According to HSE06+D3, C8H6O4S2W (P-1, no. 2) has a volume of 13.7 Å³ per atom. Experimentally, C8H6O4S2W (P-1) has a volume of 13.60 Å³/atom (100 K, diffraction).